DFT results

Compound, Symmetry, Case, Theory, Remark, Result, measured
ordered Mg₀.₂Cd₀.₄Zn₀.₄O, "I-4m2, no. 119", "(001) biaxial strain, ε = -0.8%", GGA-PBEsol, -, median energy of optical transitions 3.991 eV; energy difference ΔE with respect to the unstrained lattice 0.455 meV/atom; mean in-plane normal stress in the tension-positive convention -0.620 GPa, -
AlAg₂, "Pmmn, no. 59", "under biaxial strain of -1.5% in the (001) plane, other dimensions fixed", EAM (force field), -, energy difference ΔE with respect to the unstrained lattice 5.759 meV/atom; mean in-plane normal stress in the tension-positive convention -3.857 GPa, -
Pd2CuSn, P4/mmm, at 4 GPa, r²SCAN, without LO-TO splitting, maximum zone-center phonon frequency (no LO-TO splitting) 213 cm^-1, -
Pt₃SnTe₈, "P2/m, no. 10", -, r²SCAN, -, density of states within about 0.4 eV of the Fermi energy 0.314 states/eV per atom, -
ordered Ba₀.₅Sr₀.₅ZrO₃, "Pmma, no. 51", "33% unlike-species pairs, Pmma ordering", GGA-PBEsol, -, formation energy from the elements -3.4 eV per atom, -
CoW₄Nb₅, "P4/mmm, no. 123", -, SevenNet-l3i5 (machine-learned potential), -, second-order elastic constant C44 49.51 GPa; Poisson's ratio ν_H in the Hill approximation 0.404; polycrystalline longitudinal sound velocity 4.831 km/s; polycrystalline shear wave velocity 1.942 km/s; elastic Debye temperature θ_D 256.1 K, -
C₁₀H₄Cl₂N₄S₄, "P2₁/c, no. 14", -, vdW-DF2, doubtful, directionally averaged hole effective mass (harmonic mean) 1.331 mₑ, -
Al₂GaScO₆, "P-3m1, no. 164", "+3% uniaxial deformation along [0001], cell otherwise fixed", r²SCAN, -, avg. NN distance r_NN 1.925 Å; shortest O–neighbor distance in the first coordination shell 1.813 Å; longest O–neighbour distance in the first coordination sphere 2.120 Å, -
Ga₃N₂P, "R32, no. 155", -, HSE, -, theoretical band gap 2.8 eV, -
Pd₃Sc₂Y, "P4/mmm, no. 123", "(001) biaxial strain, ε = -0.8%", r²SCAN, doubtful, energy difference ΔE with respect to the unstrained lattice 1.589 meV/atom, -
Mg₂SrP₂O₈, "P-3, no. 147", -, GGA-PBEsol, -, theoretical band gap 4.9 eV, -
ZrTiSi2, Pmm2, -, r²SCAN, -, longest Ti–neighbour distance in the first coordination sphere 3.578 Å, -
CoRuTiHf, "P4mm, no. 99", -, r²SCAN, -, atomic volume 15 A^3/atom, -
ordered SnS₀.₈Se₀.₂, "I4/m, no. 87", -, GGA-PBEsol, -, second-order elastic constant C44 17.26 GPa; Poisson's ratio ν_H in the Hill approximation 0.277; polycrystalline longitudinal sound velocity 4.304 km/s; polycrystalline shear wave velocity 2.393 km/s; elastic Debye temperature θ_D 274.0 K, -
LaLuO₃ (lanthanum lutetium oxide), "Imma, no. 74", -, HSE, -, theoretical direct band gap 5.265 eV; directionally averaged hole effective mass (harmonic mean) 0.895 mₑ, "LaLuO3 (Pnma): optical gap = 5.6 eV (at an unstated temperature, on a single crystal)"
Sr2HfMoO6, Fm-3m, on the lattice of Ba2HfMoO6, MN12-SX, -, maximum atom-resolved spin moment 1.821 μ_B, -
HfAlLaO₅, "C2/c, no. 15", -, MACE-MPA-0 (machine-learned potential), without LO-TO splitting, maximum zone-center phonon frequency (no LO-TO splitting) 748 cm^-1, -
VCaRbI₂Cl₄, "C2, no. 5", ferromagnetic, DFT-LDA, -, net spin moment 0.2 Bohr magnetons per atom, -
Ni₈Ru, "I4/mmm, no. 139", -, r²SCAN, -, density of states within about 0.2 eV of the Fermi energy 0.893 states/eV per atom; degree of spin polarisation around E_F -53.99 %; maximum atom-resolved spin moment 1.578 μ_B, -
AgNCO, "P2₁/m, no. 11", pressure: 1.5 GPa, r2SCAN+D3(BJ), -, longest C–neighbour distance in the first coordination sphere 1.198 Å; relative volume change -5.075 %, -
VHfRu₂N₄, "R3m, no. 160", -, WC, -, net spin moment 0.1 Bohr magnetons per atom, -
BaIrRhO6, P312, -, HSE, doubtful: it includes the strain energy of another functional's geometry, formation energy from the elements -1.2 eV per atom, -
HfK₂PoO₆, "Fm-3m, no. 225", -, AM05, -, formation energy from the elements -1.8 eV per atom, -
C₁₈H₁₀S₄, "P-1, no. 2", pressure: 6 GPa, r2SCAN+D3(BJ), -, average electron effective mass 0.59 mₑ, -
Ni₈SbP₂, "C2/m, no. 12", -, PET-OMat-S (machine-learned potential), without LO-TO splitting, maximum zone-center phonon frequency (no LO-TO splitting) 456 cm^-1, -
Ba2GaTaO6, Fm-3m, -, vdW-DF-C09, -, formation energy from the elements -3.2 eV per atom, -
KAlO₂ (potassium aluminate), "Pbca, no. 61", "under biaxial strain of +1.6% in the (001) plane, other dimensions fixed", r2SCAN+rVV10, -, energy difference ΔE with respect to the unstrained lattice 3.448 meV/atom; mean in-plane normal stress in the tension-positive convention 2.355 GPa, -
Ti₂ScNaO₆, "R3, no. 146", in the unit cell of NaScPb₂O₆, GGA-PBEsol, -, second-order elastic constant C11 42.91 GPa; second-order elastic constant C12 74.02 GPa; second-order elastic constant C13 -39.16 GPa; second-order elastic constant C33 49.79 GPa; second-order elastic constant C44 -16.42 GPa, -
ZnSeO4, I41/a, -, rev-vdW-DF2, -, theoretical direct band gap 2.328 eV, -
orthorhombic AgCNS, "Pnnm, no. 58", "(001) biaxial strain, ε = +3%", r²SCAN, -, atomic volume 20 A^3/atom, unstrained AgCNS (Pnnm): volume = 20.16 Å³/atom (diffraction)
Al₅Co₄Mn, "P4/mmm, no. 123", -, GGA-PBEsol, -, density of states within about 0.2 eV of the Fermi energy 0.470 states/eV per atom; degree of spin polarisation around E_F -17.78 %; maximum atom-resolved spin moment 1.921 μ_B; MAE per atom (> 0 for easy axis) 0.037 meV/atom; K_u 0.515 MJ/m³; m_L (most magnetic element) 0.033 μ_B, -
In2Sb4O8BrCl, I4/mmm, -, HSE, -, theoretical band gap 1.8 eV, -